When N2NbSi in #156 is calculated with DFT (PBE), the atomic volume is 11 Å³/atom. When NiP4Si3 in #121 (at 6 gigapascals) is calculated with MACE-MPA-0 (machine-learned potential), the atomic volume is 17 Å³/atom. Experimentally, NiP4Si3 (I-42m) at ambient pressure has a volume of 17.22 Å³/atom (diffraction). When CeMg in Pm-3m (+0.8% uniaxial strain along [001]) is calculated with PET-OMat-S (machine-learned potential), the ΔE vs. the undeformed cell is 0.063 meV/atom and the applied uniaxial stress (σ > 0 for tension) is 0.099 GPa. When CrIn2O6 in #162 (-1.5% [0001] uniaxial strain) is calculated with DFT-LDA, the theoretical direct band gap is 0.643 eV. When Al4PdZn in #97 (biaxial ε∥ = +2.4%, (100) plane) is calculated with AM05, the density of states within about 0.2 eV of the Fermi energy is 0.357 states/eV per atom. We ran HSE06@PBE on SiO2 in Ama2 (+1% biaxial strain in the (100) plane) and found that its theoretical direct band gap is 7.440 eV. Measurements on unstrained SiO2 (P42/mnm) find an optical gap of 8.75 eV (single crystal, 290 K, optical absorption threshold). When C2NbTa in #123 (biaxial ε∥ = +2%, (110) plane) is calculated with DFT (r2SCAN), the density of states within about 0.2 eV of the Fermi energy is 0.330 states/eV per atom and the average Fermi velocity is 8.799 10⁵ m/s. We ran DFT (PBE) on HfO4Zr in #65 and found that its theoretical band-gap energy is 3.7 eV. When LiO4PZn in #82 is calculated with PET-OMat-S (machine-learned potential) (remark: without LO-TO splitting), the ω_max(Γ) is 973 1/cm. We ran DFT (PBE) on GeSi7 in #38 and found that its effective mass of electrons is 0.31 m₀. We ran r2SCAN+D3(BJ) on Au5HBr4 in I4/mmm (remark: without LO-TO splitting) and found that its ω_max(Γ) is 170 1/cm. We ran MACE-MPA-0 (machine-learned potential) on HfRuSi in F-43m and found that its lowest optical phonon frequency at Γ (imaginary shown as negative) is 130.3 1/cm. When MoNTi in #74 (+1% [010] uniaxial strain) is calculated with PET-OMAD-S (machine-learned potential), the atomic volume is 12 Å³/atom. When layered hexagonal AlN (at 10 gigapascals) is calculated with GW (G0W0@PBE), the theoretical direct band gap is 5.341 eV. Measurements on AlN (F-43m) find a smallest direct gap of 5.93 eV (film, spectroscopic ellipsometry). We ran DFT (PBEsol) on TeZn in #186 and found that its hole effective mass mh* harmonically averaged over directions is 0.202 m₀. As measured, TeZn (phase not stated) has a hole mass of 0.6 m_e (300 K, zincblende and wurtzite not distinguished). We ran MACE-MPA-0 (machine-learned potential) on AsGa5N2P2 in #8 and found that its K0 is 68 GPa.